When Cr2O3 (space group Immm) is calculated with MACE-MPA-0 (machine-learned potential) (remark: not the ground state), the V/N is 10.8 Å³ per atom. When Cr2O3 (R-3c) is measured, the volume is 9.65 Å³/atom (diffraction). We ran HISS on Ag7CuAu (space group Cm) and found that its V/N is 17.1 Å³ per atom. When a (100)-cut slab of PdF4 (~12 Å thick, outermost F replaced by Br) is calculated with PBEsol, the avg. NN distance r_NN is 1.928 Å, the geometric thickness (center to center of the outermost atoms) is 11.64 Å and the separation between a replacement atom and the closest atom in the rest of the thin film is 2.316 Å. When a neutral N vacancy (V_N) (site 3 of 5) in ordered In0.5Ga0.5N (space group Amm2) (32-atom simulation cell) is calculated with HSE06, the calculated largest spacing between adjacent energy levels near the Fermi level is 2.221 eV and the calculated energy gap between occupied and unoccupied states is 0.000 eV. Experiment gives In0.5Ga0.5N (alloy, wurtzite, P63mc) a band gap of 1.75 eV (film, 295 K, optical absorption). When B4PN3 (space group Imm2) is calculated with r²SCAN+rVV10, the mean separation ⟨d⟩ between phosphorus and its 3 closest neighbors is 1.775 Å. We ran HSE06 on a neutral Ag vacancy (V_Ag) (site 2 of 3) in Ag5Al (space group Pmmn) (24-atom simulation cell) and found that its density of electronic states g(E) within roughly 0.4 eV on either side of the Fermi level is 0.258 states/eV per atom. When F replacing O (F_O) in Rb2PdO2 (space group Immm) (sublattice concentration 1/14) is calculated with r2SCAN, the total magnetic moment per cell is 1 μ_B and the largest local spin magnetic moment μ_spin is 0.589 μ_B. We ran HISS on La2PtPd3Al4 (space group P-4m2) and found that its density of electronic states g(E) within roughly 0.4 eV on either side of the Fermi level is 0.584 states/eV per atom. We ran rVV10 on Ta replacing Ti (Ta_Ti) in TiMoSTe3 (space group P3m1) (sublattice concentration 1/4) and found that its substitutional energy is 0.97 eV. We ran r²SCAN+SOC on Ga8PGeAs5Sb (space group P1) (large pair separation) (remark: doubtful: it includes the strain energy of another functional's geometry) and found that its binding energy E_b of the defect pair (negative for attraction) is -0.168 eV. We ran HSE12 on a (10-10)-cut slab of Mg3Y2Au4 (~8 Å thick, indexed on the ordered crystal's axes, outermost Au replaced by Ag) and found that its WF is 3.34 eV. When Zr4PdAg (space group P4/mmm) is calculated with EAM (force field), the C44 is 65.26 GPa, the Voigt-Reuss-Hill Poisson ratio ν_VRH is 0.401, the longitudinal sound velocity v_l (polycrystalline) is 4.526 km/s, the polycrystalline transverse sound velocity is 1.843 km/s and the Debye temperature from elastic constants is 224.4 K. When Bi3AsS3 (space group P21/m) is calculated with PBEsol, the calculated energy gap between occupied and unoccupied states is 0.166 eV. When Te replacing Nb (Te_Nb) in 2H-NbSe2 (sublattice concentration 1/8) is calculated with PET-OMAD-S (machine-learned potential) (remark: doubtful: it includes the strain energy of another functional's geometry), the substitutional energy is 4.08 eV. When Pd2NiF8(100) (space group C2/m) (t_film = 4.5 Å) is calculated with HSE06 (remark: not the ground state), the WF is 8.12 eV. We ran rev-vdW-DF2 on a neutral Pb vacancy (V_Pb) (site 4 of 4) in Pb4Sn3S6Se (space group Cm) (42 atoms per supercell, pure elements as reference) (remark: doubtful: it includes the strain energy of another functional's geometry) and found that its formation energy E_f is 1.55 eV.